Compound; Symmetry; Functional; Volume [Å³ per atom]; measured
Hg₂Tl₄TeO; P2/m; GGA-PBEsol; 28.6; -
Sr₂AgPd₃Al₄; P4̄m2; PET-OMat-S (machine-learned potential); 20.9; -
platinum diarsenide; Pa3̄; GGA-PBEsol; 17.8; volume = 17.70 Å³/atom (diffraction)
Lu₂SnTe; I4̄2d; r²SCAN; 39.5; -
YNi₄SnAl₂; C2/m; r²SCAN; 15.6; -
Sc₄P₃N; Pm3̄m; PET-OMat-S (machine-learned potential); 17.2; -
Cu₂In₅GaP₄S₄; I4̄2m; SOGGA11; 23.1; -
Ta₂NbAg₆; R3̄m; HSE06; 17.2; -
ordered Zr₀.₅Ti₀.₅O₂; Pmc2₁; r²SCAN; 13.0; -
Ca₂Pt₂SiGe; P2₁; r2SCAN+D3(BJ)+SOC; 21.4; -
Ca₄CdAu₃Zn₈; Cm; MACE-MPA-0 (machine-learned potential); 20.4; -
Ca4CdAg3; Im-3m; r²SCAN; 25.7; -
Ni₅GeAs₂; Immm; GGA-PBEsol; 12.5; -
BaPb3S4; P4/mmm; r²SCAN; 28.3; -
Li₂Ga₂SeTe₃; C2; GGA-PBEsol; 27.8; -
cesium hexabromouranate(IV); Fm3̄m; r²SCAN; 39.0; -
Au12InSi; R-3; PBEsol+SOC; 17.2; -
ZrHf₂Se₅S; Cm; rev-vdW-DF2; 24.5; -
Sc2Hf2N3; C2/m; MACE-MPA-0 (machine-learned potential); 13.3; -
Mg₂NiSO₃; Amm2; r²SCAN; 11.1; -
AsS₂; C2; r2SCAN+D3(BJ); 23.5; -
Cs₂KRhF₆; Fm3̄m; SevenNet-l3i5 (machine-learned potential); 19.7; -
V₅Mo₃; P4/mmm; r²SCAN; 14.0; -
ZrV₂WN₂; Pmma; GGA-PBEsol; 11.6; -
cubic rhenium trioxide; -; GAM; 13.3; volume = 13.02 Å³/atom (diffraction)
Au₂InSn; Pmmn; GGA-PBEsol; 22.1; -
TaWRu₂Co₄; P4mm; SevenNet-0 (machine-learned potential); 12.9; -
Y₂PdCuAl₄; Amm2; r²SCAN; 18.5; -
ordered Ta₁.₅Nb₀.₅Ru₃; Amm2; GGA-PBEsol; 15.3; -
Hf₃NbCN₂; I4mm; r²SCAN; 13.2; -
AgCd₂GaO₄; I4̄2m; SevenNet-l3i5 (machine-learned potential); 15.6; -
Ca₂Sr₆NiPd; Amm2; GGA-PBEsol; 40.5; -